Computed values

- Hf5TaN6 in Amm2, +0.8% biaxial strain in the (001) plane: PBE longest Hf bond length in the first coordination shell 2.301 Å, strain along the (001) plane normal -0.423 %
- GeBi2Te4, two-dimensional crystal, +3% biaxial strain in its plane: MS2 (remark: doubtful: the gap is so narrow that the bands may be crossed or inverted) theoretical direct band gap 0.435 eV
- BaPCl in I4mm: PET-OMat-S (machine-learned potential) (remark: without LO-TO splitting) maximum zone-center phonon frequency (no LO-TO splitting) 348 cm⁻¹
- KSbO3 in Pnma, -1.2% biaxial strain in the (100) plane: PBEsol (remark: doubtful: the gap is so narrow that the bands may be crossed or inverted) theoretical VBM–CBM gap 0.11 eV
- ordered Ta0.75Nb0.25C in I4/mmm: PET-MAD-S 1.6 (machine-learned potential) elastic stiffness c44 88.16 GPa, ν_VRH 0.267, polycrystalline longitudinal elastic wave velocity v_l 5.858 km/s, transverse acoustic velocity v_T in polycrystalline form 3.301 km/s, Debye characteristic temperature from elastic data 489.5 K
- Sr2SnS4 in Ama2: PET-MAD-S 1.6 (machine-learned potential) volume per atom 27.2 Å3/atom [measured: volume 26.61 Å³/atom (diffraction)]
- Al5InP6 in P31m: RPBE (remark: doubtful) electron effective mass 0.35 m_0
- Cu2NF in P-4m2: PBE+D3(BJ) E_form -0.06 eV per atom
- TlGaTe2 in I4/mcm: PBEsol lattice parameter a 8.348 Å, cell length c 6.766 Å, calculated density 7.457 g cm⁻³, mean nearest-neighbor separation 2.838 Å, minimum first-shell coordination distance d_min of Te 2.656 Å, longest Te bond length in the first coordination shell 2.656 Å [measured: a = 8.43, c = 6.858 Å (TlSe type, 298 K, X-ray powder diffraction)]
- Ba2RuSnO6 in P4/mmm: PBE net magnetization 0.22 μB/atom
- ReMoO6 in P4/mmm, +1% biaxial strain in the (001) plane: PBEsol N(E) within ~0.2 eV of E_F 0.162 states/eV per atom, energy difference ΔE with respect to the unstrained lattice 5.081 meV/atom, average in-plane normal stress (+ tensile, − compressive) 6.294 GPa
- Mg4H7F in Amm2, -0.5% uniaxial strain along [010]: PET-MAD-S 1.6 (machine-learned potential) volume per atom 10.1 Å3/atom
- ordered AlSb0.5As0.5 in P-4m2: r²SCAN transverse acoustic velocity v_T in polycrystalline form 3.080 km/s, Debye characteristic temperature from elastic data 343.4 K
- rock-salt ZrN in Fm-3m: PBEsol N(E) within ~0.2 eV of E_F 0.326 states/eV per atom, Fermi-surface average of v_F 10.37 10⁵ m/s, polycrystalline shear modulus in the Voigt-Reuss-Hill approximation 161.9 GPa, modulus of elasticity (Hill average) 404.9 GPa, elastic stiffness c12 110.1 GPa, elastic stiffness c44 124.0 GPa [measured: shear modulus 153 GPa (rock salt, average shear modulus), Young's modulus 510 GPa (fcc), C12 88 GPa (295 K, neutron scattering), C44 138 GPa (rock salt)]
- BiIn3Se3Te3, two-dimensional crystal: WC theoretical VBM–CBM gap 0.18 eV
- BGaAlP3 in Imm2: PBEsol volume per atom 17.1 Å3/atom